Computed values

Formula	Symmetry	System	Method	Remark	Result	lab value
Cs2ZnSiS4	C2	(130) surface	r²SCAN	-	E_surf 0.20 J/m2	-
rhombohedral FeRh3Bi12	R-3, rhombohedral	-	r2SCAN+rVV10	-	bulk modulus B0 71 GPa	-
monoclinic MnAlZrO5	Cc, monoclinic	-	r2SCAN+U	the magnetic order is undecided	net magnetic moment μ 0.09 μB/atom	-
cubic TaNiSn (311)	F-43m, cubic	NM calculation	r²SCAN	perhaps lowered by a distortion	E_surf 1.65 J/m2	-
monoclinic PdCu2Sb2	C2/m, monoclinic	-	r2SCAN+rVV10	-	formation energy per atom -0.18 eV atom⁻¹	-
Cr2GeTe3	P-6m2	-	r2SCAN+rVV10	-	calculated energy band gap 0.00 eV	-
tetragonal Ag2HfSiO5	P4/nmm, tetragonal	-	r²SCAN	-	calculated Eg (direct) 1.74 eV	-
monoclinic CoSi	C2/m, monoclinic	-	r²SCAN	-	formation energy per atom -0.34 eV atom⁻¹	CoSi (FeSi type, P213): formation enthalpy = -24 kcal/mol
Li2Ba2O3	I4/mmm	-	r²SCAN	-	rigidity modulus 33 GPa; Young's modulus 78 GPa	-
orthorhombic CaHfSe3	Pnma, orthorhombic	-	r2SCANh	-	calculated energy band gap 1.86 eV	-
CuMgCrTe3	C2/m	-	r2SCAN+rVV10	-	density 5.98 g/cc; energy relative to the most stable decomposition products 125 meV per atom; E_coh 3.31 eV atom⁻¹; total DOS at the Fermi energy 0.32 per eV per atom	-
hexagonal TiIn2Sn	P-62m, hexagonal	NM calculation	r²SCAN	-	formation energy per atom -0.17 eV atom⁻¹	-
YScO3	Ibca	-	r²SCAN	-	atomic volume 13.4 Å3/atom	-
orthorhombic Nb4In5Sn3	Amm2, orthorhombic	-	r²SCAN	-	density 7.39 g/cc; E_coh 4.01 eV atom⁻¹; total DOS at the Fermi energy 0.266 per eV per atom	-
tetragonal Fe3N	P4mm, tetragonal	-	r²SCAN	-	site magnetic moment (max.) 2.68 μ_B; volume magnetization μ0M 0.00 T; abs((N_↑ − N_↓)/(N_↑ + N_↓)) at EF 0.00 %; energy change from FM to the most stable non-FM ordering -44 meV per magnetic atom	Fe3N (P6322): ordered moment = 2.2 μB (powder, for Fe, 4.2 K, time-of-flight neutron diffraction); Fe3N (ε, P6322): saturation magnetisation = 1.407 T (298 K)
orthorhombic ScInSe3	Cmc2_1, orthorhombic	-	r2SCAN+rVV10	-	density 4.96 g/cc; energy relative to the most stable decomposition products 29 meV per atom; E_coh 4.29 eV atom⁻¹	-
monoclinic Tl4SnS3	Cc, monoclinic	-	r2SCAN+rVV10	-	rigidity modulus 8.8 GPa; Young's modulus 23.3 GPa	-
monoclinic BiGaZrO5	C2, monoclinic	-	r2SCAN+rVV10	-	atomic volume 12.8 Å3/atom	-
Zr2Ge	I4/mcm	-	r2SCAN, harmonic	-	lowest Γ-point optical phonon frequency (r2SCAN, negative if imaginary) 131 cm⁻¹; highest optical phonon frequency at the Gamma point calculated with r2SCAN without LO/TO splitting 257 cm⁻¹; r2SCAN minimum phonon frequency ω_min over cell-doubling modes (< 0 if imaginary) 90 cm⁻¹; r2SCAN imaginary soft-mode frequency (most negative value, 0 if none) 0 cm⁻¹; max. phonon freq. (r2SCAN) 257 cm⁻¹; phonon DOS centroid (r2SCAN) 172 cm⁻¹	-
tetragonal ScCo2Sn	I4/mmm, tetragonal	-	r²SCAN	-	net magnetic moment μ 0.27 μB/atom	ScCo2Sn (Fm-3m): saturation moment per atom = 0.255 μB (at 4.2 or 5 K)
Mn4Ni3Al	Imm2	(010) surface	r²SCAN	-	E_surf 1.89 J/m2	-
trigonal MnCoNi2Ge2	P-3m1, trigonal	-	r²SCAN	-	atomic volume 12.2 Å3/atom	-
tetragonal VPd5Se	P4/mmm, tetragonal	-	PBEsol	-	rigidity modulus 53 GPa; Young's modulus 142 GPa	-
Cu2Mn3GaO8	P43212	-	r2SCAN+rVV10	-	atomic volume 10.1 Å3/atom	-
rhombohedral Y3GaO6	R-3, rhombohedral	-	r2SCAN+U	-	calculated Eg (direct) 5.09 eV	Y3GaO6 (Cmc21): band gap = 5.49 eV (powder, UV-visible absorption)
monoclinic TlGaSe2 (100)	C2/c, monoclinic	-	r2SCAN+rVV10	-	E_surf 0.27 J/m2	-
trigonal Bi2CoTe5	P-3m1, trigonal	-	r2SCAN+rVV10	-	net magnetic moment μ 0.00 μB/atom	-
Ta2Ni4Ir3Se	I-4m2	-	r2SCAN+rVV10	-	density 14.41 g/cc; energy relative to the most stable decomposition products 26 meV per atom; E_coh 6.68 eV atom⁻¹; total DOS at the Fermi energy 0.33 per eV per atom	-
tetragonal Ir6Ge	P4/mmm, tetragonal	-	r²SCAN	-	net magnetic moment μ 0.00 μB/atom	-
monoclinic Nb4MnFeGe	P2/m, monoclinic	-	r²SCAN	-	bulk modulus B0 171 GPa	-
Co4Ni3B3	P63mc	-	r²SCAN	-	bulk modulus B0 234 GPa	-
orthorhombic H2Si3CO5	Fmm2, orthorhombic	-	r2SCAN+rVV10	-	formation energy per atom -2.13 eV atom⁻¹	-